Simulation summary

Calculations on brunogeierite (Fe₂GeO₄) with r2SCAN+U yield an enthalpy of formation of -1.72 eV per atom.

With HSE, we obtain for tetragonal MgGaAlTe₄ (I4̄, no. 82) an enthalpy of formation of -0.67 eV per atom.

Calculations on orthorhombic Mn₃Ir₅ (Cmmm, no. 65) with r²SCAN yield an enthalpy of formation of -0.33 eV per atom.

Calculations on monoclinic AgCd₂GaS₄ (Cm, no. 8) with HSE yield an enthalpy of formation of -0.65 eV per atom.

Calculations on orthorhombic CoZnGa (Pmmm, no. 47) with r²SCAN yield an enthalpy of formation of -0.14 eV per atom.

Experiment gives Co2MnAl (alloy, Pm-3m) a formation enthalpy of -110.4 kJ/mol (298 K, high-temperature direct synthesis calorimetry). Calculations on full-Heusler Co₂MnAl with r²SCAN yield an enthalpy of formation of -0.36 eV per atom.

Calculations on NdScGe (I4/mmm) with r²SCAN yield an enthalpy of formation of -0.84 eV per atom.

Calculations on hexagonal InHf₄N₃ (P6₃/mmc, no. 194) with r²SCAN yield an enthalpy of formation of -1.52 eV per atom.

Calculations on tetragonal YNi₄Zn₈ (I4/mmm, no. 139) with r²SCAN yield an enthalpy of formation of -0.31 eV per atom.

Experimentally, NaSb (P21/c) has a formation enthalpy of -64 kJ/mol (298 K, thermochemical tables). With r²SCAN, we obtain for monoclinic NaSb (P2₁/c, no. 14) an enthalpy of formation of -0.46 eV per atom.

Calculations on cubic Au₂ZrAl (Fm3̄m, no. 225) with r²SCAN yield an enthalpy of formation of -0.58 eV per atom.

Calculations on orthorhombic Nd₃BiO₄Cl₄ (Pmm2, no. 25) with HSE yield an enthalpy of formation of -2.73 eV per atom.